Computed values

Ta12C7N in P1; r²SCAN; product of bulk resistivity and electron mean free path 16.9 10⁻¹⁶ Ω m²; resistivity–mean free path product along the most favorable axis 11.8 10⁻¹⁶ Ω m²; resistivity–mean free path product along the least favorable axis 22.0 10⁻¹⁶ Ω m²; degree of current spin polarization (negative when minority-spin dominated) 0.00 %
monoclinic Na2CaNb3N6 in C2/m; GGA-PBEsol; density ρ 5.32 g/cc; energy relative to competing phases -13 meV per atom; N(EF) 0.25 per eV per atom
triclinic NiV2O6; r2SCAN+U; volume per atom 11 Å³ per atom [lab value: volume 10.88 Å³/atom (diffraction)]
SiO2 in P6/mcc; r²SCAN; density ρ 2.33 g/cc; energy relative to competing phases 30 meV per atom; cohesive energy Ec 6.44 eV/atom [lab value: SiO2 (phase not stated): density 2.65 g/cm³ (crystalline), cohesive energy 1864.9 kJ/mol, or 6.4428 eV per atom (enthalpy of atomisation at 298 K)]